* ScRhNi2B [P4/mmm, tetragonal], neutral rhodium-site vacancy (V_Rh), calculated in a cell of 30 atoms: DFT-HSE06 DOS within ~0.4 eV of EF 0.324 states/eV per atom
* Pt5Al [P-62m, hexagonal], (10-10) face, t_film = 4.1 Å: r2SCAN+SOC DOS within ~0.2 eV of EF 1.375 states/eV per atom
* BaCu4P2 [R-3m, rhombohedral]: DFT-PBEsol (remark: without LO-TO splitting) highest phonon wavenumber at q = 0 (without LO–TO splitting) 299 1/cm
* FePd2Cu [P4/mmm, tetragonal]: DFT-PBEsol DOS within ~0.4 eV of EF 0.725 states/eV per atom, spin polarization around the Fermi energy -42.05 %, largest single-site spin moment (m_max) 3.013 μ_B
* ZrTi2Se6 [C2/m, monoclinic]: r2SCAN+D3(BJ)-ATM DOS within ~0.2 eV of EF 0.121 states/eV per atom
* Ti2VSi3 [Amm2, orthorhombic], (0 1 0) face, t_film = 3.7 Å: DFT-HSE06 (remark: doubtful: it includes the strain energy of another functional's geometry) γ_surf 2.37 J m⁻²
* CoPt2Cu [P4/mmm, tetragonal], (1 1 0) face, t_film = 5.7 Å: DFT-PBEsol DOS within ~0.2 eV of EF 1.155 states/eV per atom, spin polarization around the Fermi energy -47.12 %, largest single-site spin moment (m_max) 2.073 μ_B
* ordered Cd0.75Zn0.25S [R3m, rhombohedral], neutral zinc self-interstitial (Zn_i), calculated in a cell of 32 atoms: DFT-r2SCAN cell spin magnetic moment 0.000 μ_B, largest single-site spin moment (m_max) 0.000 μ_B
* Zr3W3Al2C4 [P-3m1, trigonal], zirconium-site hafnium (Hf_Zr) (6-fold site), 1 out of 12: DFT-r2SCAN DOS within ~0.4 eV of EF 0.353 states/eV per atom
* CoPd4Al5 [P4/mmm, tetragonal]: MACE-MPA-0 (machine-learned potential) Hill shear modulus 52.29 GPa, Young's modulus E in the Hill approximation 141.4 GPa, elastic stiffness coefficient c11 203.6 GPa, elastic stiffness coefficient c12 131.0 GPa, elastic stiffness coefficient c13 146.4 GPa, elastic stiffness coefficient c33 184.4 GPa
* Y2Ni2Ga [Immm], (010) surface, 13.2 Å film: mBEEF DOS within ~0.2 eV of EF 0.781 states/eV per atom
* Y6GaSn2 [P-62m, hexagonal], (10-10) face, t_film = 7.1 Å: DFT-HSE06 calculated band-gap energy 0.00 eV
* BaPd2PSb [I4/mmm, tetragonal], neutral barium-site vacancy (V_Ba), 30-atom cell, μi = μi(pure element): DFT-PBEsol E_f 4.24 eV
* Hf2Zr2NbS10 [P3m1], neutral S vacancy (site 1 of 10), 45-atom cell: rVV10 DOS within ~0.4 eV of EF 0.376 states/eV per atom
* LiAg3Ru2O6 [C2/m], (010) surface, 13.3 Å film: HSE12 calculated band-gap energy 0.00 eV; vs measured: bulk LiAg3Ru2O6 (C2/m): band gap 0.1 eV (powder, optical conductivity)
* VIrCuGa, (110) surface slab, ~10 Å thick: DFT-PBEsol a-axis lattice constant 4.207 Å, cell length b 5.950 Å, mean nearest-neighbour (NN) spacing 2.494 Å, thickness d from the bottommost to the topmost atom 8.689 Å
* ordered Cd0.75Hg0.25O [Pmn21, orthorhombic]: DFT-r2SCAN volume 16.6 Å^3/atom
* YHBrI [P63mc, hexagonal], two-dimensional structure, 1 monolayer: mTASK (remark: doubtful) electron affinity 1.60 eV
* YNb2B6 [P6/mmm], (10-10) surface, 14.1 Å film: HISS electron work function 5.30 eV
* HfZrTi2Mn2Ru2 [P-4m2]: WC DOS within ~0.4 eV of EF 0.833 states/eV per atom, spin polarization around the Fermi energy -19.22 %, largest single-site spin moment (m_max) 0.369 μ_B, E_MCA (positive: easy axis, negative: easy plane) 0.004 meV per atom, Ku 0.046 MJ/m³, mL (most magnetic element) 0.015 μ_B
* BaMgSi [Pnma, orthorhombic]: mBEEF volume 27.7 Å^3/atom; vs measured: BaMgSi (P4/nmm): volume 27.88 Å³/atom (diffraction)
* HfCrN [P4/nmm, tetragonal]: DFT-r2SCAN DOS within ~0.2 eV of EF 0.491 states/eV per atom
* Nb2TaV2Al [C2/m, monoclinic]: DFT-PBEsol DOS within ~0.4 eV of EF 1.013 states/eV per atom, E_mix (ref. Nb2V3Al and Nb2Ta3Al, both R-3m) -3.099 meV per atom
* CsTiSe2 [C2/c, monoclinic]: DFT-PBEsol volume 34.0 Å^3/atom